ordered Sn<sub>0.5</sub>Ge<sub>0.5</sub> [P6<sub>3</sub>mc], (10-10) slab, slab thickness 7.4 Å, H-passivated by LDA -> calculated band gap 0.8 eV
Bi<sub>2</sub>OS<sub>2</sub> [P4/nmm] by HSEsol -> calculated band gap 1.2 eV [experiment: band gap = 0.99 eV (tetragonal layered, CeOBiS2 type, powder, diffuse reflectance)]
1T-hafnium(IV) selenide, 2D form, 1-layer by WC -> calculated band gap 0.4 eV [experiment: HfSe2 (P-3m1): band gap = 1.13 eV (n-type)]
gold sesquioxide [Fdd2], (010) slab, slab thickness = 6.4 Å by HSE06@PBE (remark: doubtful: the step to a band edge, which was taken from another method's bands, may not hold here) -> calculated band gap 0.9 eV
4H-carborundum, (10-10) slab, slab thickness 5.3 Å, H-passivated by RPBE+D3 -> calculated band gap 3.2 eV [experiment: bulk SiC (4H, P63mc): band gap = 3.26 eV (below 5 K)]
ordered Cd<sub>0.5</sub>Mg<sub>0.5</sub>Cl<sub>2</sub> [C2/m], 2D form, thickness of 3 layers by PBEsol+D3(BJ) -> calculated band gap 4.1 eV
WMo<sub>2</sub> [Fmmm], (001) slab, slab thickness = 20.2 Å by LDA (VWN) -> calculated band gap 0.0 eV
magnesium germanium nitride [R3m], (11-20) slab, slab thickness = 6.4 Å by HSE06@PBE -> calculated band gap 2.2 eV [experiment: MgGeN2 (Pna21): band gap = 4.28 eV (film, optical transmittance)]
silicon(IV) selenide [Fdd2] by LAK -> calculated band gap 2.8 eV [experiment: SiSe2 (phase not stated): band gap = 2.4 eV]
ZrTiO4 [C2/m], (100) surface, 10.1 Å film by HSE -> calculated band gap 3.5 eV [experiment: bulk ZrTiO4 (alloy, Pbcn): band gap = 3.65 eV (diffuse reflectance at room temperature)]
ScSnSbTe<sub>4</sub> [R3m] by HSEsol -> calculated band gap 0.6 eV
chalcostibite copper antimony disulphide, (100) slab, slab thickness = 6.0 Å by GGA-PBEsol -> calculated band gap 0.2 eV [experiment: CuSbS2 (Pnma): optical gap = 1.5 eV (surface oxidised to antimony oxide, optical measurements)]
LiCuCl2 [P3m1], (11-20) surface, 5.8 Å film by PBE+D3 -> calculated band gap 2.5 eV
tantalum monoarsenide [I4<sub>1</sub>md], (100) slab, slab thickness = 8.7 Å by TPSS -> calculated band gap 0.0 eV
BiYO<sub>2</sub>Te [I4mm] by HSE06@PBE -> calculated band gap 1.6 eV
platinum disulphide, 2D form by HSE -> calculated band gap 2.6 eV